{"compound": "Ti2CO", "space_group": "R-3m", "method": "r2SCAN+rVV10", "total magnetic moment per atom [μB/atom]": 0.0}
{"compound": "BaO", "space_group": "Cmcm", "method": "DFT-r2SCAN", "total magnetic moment per atom [μB/atom]": 0.0}
{"compound": "rock-salt YSe", "method": "DFT-r2SCAN", "lowest plasma energy E_p over electric-field directions [eV]": 6.46, "solar absorptance of a flat surface [%]": 28, "plasmonic figure of merit −ε′/ε″ at 633 nm": 2.80, "R at 633 nm [%]": 78, "daylight transmittance at a film thickness of 10 nm [%]": 79, "ΔR between polarizations at 633 nm [points]": 0}
{"compound": "ZnNa4PCl3", "space_group": "No. 164", "method": "r2SCAN+rVV10", "calculated E_P at the smallest direct gap [eV]": 5.94}
{"compound": "BaAg2CuTe3", "space_group": "Pm", "method": "DFT-r2SCAN", "mass per unit volume [g/cm^3]": 6.80, "cohesive energy of the solid [eV/atom]": 3.20, "density of states at the Fermi energy [per eV per atom]": 0.162}
{"compound": "AlCsO2", "space_group": "No. 227", "method": "DFT-r2SCAN", "volume per atom [Å3/atom]": 17, "experiment": "volume = 16.60 Å³/atom (diffraction)"}
{"compound": "AlCuCo", "space_group": "No. 99", "method": "DFT-r2SCAN", "total magnetic moment per atom [μB/atom]": 0.3}
{"compound": "Cs3RbO4", "space_group": "No. 25", "method": "r2SCAN+rVV10", "volume per atom [Å3/atom]": 25}
{"compound": "RuSrSi3", "space_group": "No. 107", "method": "DFT-PBE", "total magnetic moment per atom [μB/atom]": 0.0}
{"compound": "Al2RhMn", "space_group": "No. 123", "method": "phonons alone in PBEsol, with the spins held in order, at 300 K", "electron mean free path due to electron-phonon scattering at 300 K [nm]": 48.4, "resistivity due to electron-phonon scattering at 300 K [micro-ohm cm]": 9.65}
{"compound": "In2ZnTe4", "space_group": "No. 111", "method": "r2SCAN+rVV10", "ΔE_f [eV/atom]": -0.5}
{"compound": "Nb3B3C", "space_group": "No. 63", "method": "time-dependent r2SCAN", "position of the main maximum of −Im(1/ε) in TD-DFT [eV]": 24.0}
{"compound": "W3O12B2", "space_group": "No. 1", "method": "DFT-r2SCAN", "E_hull (compound itself excluded from the hull) [meV/atom]": 37}
{"compound": "Ti2ScB4C", "space_group": "No. 166", "method": "DFT-r2SCAN", "minimum over directions of the r2SCAN phonon-limited resistivity ρ at 300 K [micro-ohm cm]": 9.04, "resistivity anisotropy ρ_max/ρ_min (r2SCAN)": 1.28, "phonon-limited resistivity at 77 K from the Ziman formula (r2SCAN) [micro-ohm cm]": 0.23, "phonon-limited (1/ρ)(dρ/dT) at T = 300 K from r2SCAN [% per K]": 0.562, "Drude relaxation time at 300 K (r2SCAN) [fs]": 27.2, "plasma energy ħω_p (r2SCAN) [eV]": 4.29}
{"compound": "AlAuMg", "space_group": "No. 216", "method": "DFT-r2SCAN", "volume per atom [Å3/atom]": 20}
{"compound": "SnHgLi2", "space_group": "No. 123", "method": "DFT (LDA)", "ΔE_f [eV/atom]": -0.4}
{"compound": "AuKTe", "space_group": "No. 51", "system": "temperature: 600, doping: 20", "method": "a constant relaxation time in r2SCAN with spin-orbit coupling", "n-type Seebeck coefficient S (CRTA, n = 10²⁰ cm⁻³, T = 600 K) [uV/K]": -142, "S (p-type, 10²⁰ cm⁻³, 600 K, constant τ) [uV/K]": 227}
{"compound": "LiBrO3·H2O", "space_group": "P1", "method": "vdW-DF3-opt2", "calculated smallest direct band-gap energy E_g,dir [eV]": 4.31}
{"compound": "Ba2SbO4", "space_group": "No. 12", "method": "DFT-r2SCAN", "volume per atom [Å3/atom]": 17}
{"compound": "AlSiCN", "space_group": "No. 156", "method": "DFT-HSE06", "calculated smallest direct band-gap energy E_g,dir [eV]": 5.43}
{"compound": "Cd2CaLi", "space_group": "No. 225", "method": "DFT-r2SCAN", "mass per unit volume [g/cm^3]": 4.73, "cohesive energy of the solid [eV/atom]": 1.69, "density of states at the Fermi energy [per eV per atom]": 0.569}
{"compound": "NiLaPO", "space_group": "No. 129", "method": "phonons alone in r2SCAN, at 300 K", "electronic mean free path ℓ at T = 300 K calculated with r²SCAN [nm]": 3.7}
{"compound": "AgPdSr", "space_group": "No. 187", "method": "DFT-r2SCAN", "ΔE_f [eV/atom]": -0.4}
{"compound": "Nb3B4", "space_group": "Immm", "method": "DFT-r2SCAN", "r2SCAN resistivity of a square wire of width 8 nm at 300 K [micro-ohm cm]": 18.5}